- MgZn2N2 (P-3m1), (10-11) surface, 7.7 Å film: HSEsol computed smallest direct gap 1.445 eV
- potassium thorium oxide (K₄ThO₄) (C2/m): r2SCAN+D3(BJ) computed smallest direct gap 1.803 eV
- SrZnOTe (P63mc), (11-20) surface, 10.4 Å film: HSE06 computed smallest direct gap 3.147 eV
- ordered Ga₀.₄Al₀.₆N (C2/m): LDA computed smallest direct gap 2.685 eV [measured: Ga0.4Al0.6N (alloy, P63mc): band gap 5.0 eV (film, 10 K, band-edge photoluminescence peak)]
- barium sulfide (BaS₃) (Aea2), (100)-oriented surface, 6.8 Å film: HSE06 computed smallest direct gap 2.289 eV [measured: BaS3 (P-421m): optical gap 2.6 eV (give or take 0.1, at room temperature, from a Tauc plot of transmittance, on a polycrystalline film)]
- (100)-oriented H1 N1 Sr1 surface (I4mm), 9.4 Å film: r2SCAN computed smallest direct gap 0.640 eV
- MgCd2SSe2 (Cmc21), (010) surface, 3.6 Å film: PBEsol+D3 computed smallest direct gap 2.270 eV
- (010)-oriented ordered Hg₀.₅Zn₀.₅S surface (Pna2₁), 4.0 Å film: HISS computed smallest direct gap 3.513 eV